Calculated properties

Calculations on monoclinic NbRb2F7 (C2/c) with HSE yield a calculated energy band gap of 6.86 eV. Calculations on monoclinic Bi2Ba5 (C2/c) with HSE yield a calculated energy band gap of 0.15 eV. Calculations on trigonal Am6MnSi2S14 (P3) with HSE yield a calculated energy band gap of 0.76 eV. With HSE, we obtain for tetragonal PdIrLaGe2 (I-4m2) a calculated energy band gap of 0.00 eV. Calculations on triclinic C12H8CoN8 (P-1) with HSE yield a calculated energy band gap of 2.82 eV. Calculations on monoclinic Zn2BO4H (P21) with HSE yield a calculated energy band gap of 4.98 eV. Experiment gives Zn2BO4H (P21) a band gap of 5.33 eV (powder, 295 K, diffuse reflectance). Calculations on orthorhombic Pt3PdGe2 (Pmc21) with HSE yield a calculated energy band gap of 0.00 eV. Calculations on monoclinic WSc2C2 (C2/c) with r²SCAN yield a calculated energy band gap of 0.00 eV. Calculations on monoclinic CrBa2O5 (C2/m) with r²SCAN yield a calculated energy band gap of 1.33 eV. Calculations on Cu2PtSi (Immm) with r²SCAN yield a calculated energy band gap of 0.00 eV. With HSE, we obtain for cubic double perovskite ReMgBa2O6 a calculated energy band gap of 1.16 eV. With r²SCAN, we obtain for Pd3CuAg (P-1) a calculated energy band gap of 0.00 eV. With r²SCAN+rVV10, we obtain for monoclinic SnSb4Te7 (P21/m) a calculated energy band gap of 0.30 eV. Calculations on NiIrSbO6 (P42nm) with HSE yield a calculated energy band gap of 1.70 eV. Calculations on orthorhombic AmTh2As3 (Immm) with r²SCAN+rVV10 yield a calculated energy band gap of 0.00 eV. With HSE, we obtain for C22H18Ag4N4O8 (P-1) a calculated energy band gap of 3.07 eV. Calculations on tetragonal SnZn3Ni4 (I4/mmm) with r²SCAN yield a calculated energy band gap of 0.00 eV. With HSE, we obtain for Am4O3Br4 (Pmm2) a calculated energy band gap of 0.00 eV. With HSE, we obtain for monoclinic PaPbNa2Cl8 (P2/m) a calculated energy band gap of 3.38 eV. With r²SCAN, we obtain for orthorhombic Mn5YGe3 (Cmcm) a calculated energy band gap of 0.00 eV. With r²SCAN+rVV10, we obtain for monoclinic LaRb3P2S8 (P21) a calculated energy band gap of 2.26 eV. Calculations on monoclinic C4H16Cl4CuN6 (C2/c) with HSE yield a calculated energy band gap of 2.93 eV. With HSE, we obtain for monoclinic Cr2FeCsO8 (C2/m) a calculated energy band gap of 3.14 eV. Calculations on monoclinic Re3P4 (C2/m) with r²SCAN yield a calculated energy band gap of 0.00 eV. With HSE, we obtain for triclinic C12H8O4 (P-1) a calculated energy band gap of 3.13 eV. With HSE, we obtain for K2ScUSe4 (P2/m) a calculated energy band gap of 0.69 eV. Calculations on orthorhombic TaTi2La3O11 (Pmc21) with HSE yield a calculated energy band gap of 4.41 eV. With HSE, we obtain for monoclinic TlPHSe3 (C2/m) a calculated energy band gap of 1.74 eV. With HSE, we obtain for rhombohedral SnPbTe2 (R-3m) a calculated energy band gap of 0.66 eV. With HSE, we obtain for orthorhombic PuCuTlS3 (Cmcm) a calculated energy band gap of 0.98 eV. With r²SCAN, we obtain for tetragonal Ru2SmGe2 (I4/mmm) (remark: 4f levels left out) a calculated energy band gap of 0.00 eV. With HSE, we obtain for tetragonal PdSr2O4 (I4/mmm) a calculated energy band gap of 0.00 eV.